Calculated properties

- MoMnP2 (space group P63/mmc), no spin: r2SCAN meta-GGA atomic volume 13.2 Å^3/atom
- monoclinic niobium(IV) telluride, spin-paired calculation: r²SCAN+rVV10 atomic volume 26.6 Å^3/atom [expt.: NbTe2 (C2/m): volume 26.20 Å³/atom (diffraction)]
- CsZrAsS (space group No. 160): HSE06 hybrid DFT atomic volume 27.4 Å^3/atom
- Sr2SiSe4 (space group No. 11): r2SCAN meta-GGA atomic volume 28.1 Å^3/atom
- K2NiPdF6 (space group No. 31): r²SCAN+U atomic volume 14.1 Å^3/atom
- HgWTe2 (space group No. 187): r²SCAN+D4 atomic volume 27.2 Å^3/atom
- Ta3CN (space group No. 186): r2SCAN meta-GGA atomic volume 12.4 Å^3/atom
- 1212-type TlBa2YCu2O7: r2SCAN meta-GGA atomic volume 14.3 Å^3/atom
- magnesium metaborate (space group No. 82): DFT (PBE) atomic volume 8.5 Å^3/atom
- VPt3 (space group Pm-3m): DFT (PBE) atomic volume 15.1 Å^3/atom [expt.: volume 14.49 Å³/atom (diffraction)]
- TbPdZn (space group No. 189): DFT (PBE) atomic volume 20.0 Å^3/atom
- Na2CrSe2 (space group No. 63): DFT (PBE) atomic volume 24.3 Å^3/atom
- MgCuGa (space group No. 63): r2SCAN meta-GGA atomic volume 15.3 Å^3/atom
- Pa3Pt2CuP3 (space group No. 187): r2SCAN meta-GGA atomic volume 18.6 Å^3/atom
- NbSeBr (space group No. 44): r²SCAN+rVV10 atomic volume 23.7 Å^3/atom
- La2Os2I (space group P63/mmc): DFT (PBE) atomic volume 29.3 Å^3/atom
- ThSn2S4 (space group I-42d): r²SCAN+rVV10 atomic volume 23.1 Å^3/atom
- Li3PS4 (space group R3c): r2SCAN meta-GGA atomic volume 19.5 Å^3/atom
- Gd2Mn2Cl (space group No. 166): DFT (PBE) atomic volume 24.0 Å^3/atom
- LiTl3SiS4 (space group No. 160): DFT (PBE) atomic volume 27.2 Å^3/atom
- RbCu3O2 (space group No. 164): DFT (PBE) atomic volume 21.0 Å^3/atom
- CsZrF5 (space group No. 123): r2SCAN meta-GGA atomic volume 21.9 Å^3/atom
- YBeC4 (space group No. 141): r2SCAN meta-GGA atomic volume 11.2 Å^3/atom
- Li4Rh2Cd3Sn (space group No. 160): r²SCAN+rVV10 atomic volume 16.4 Å^3/atom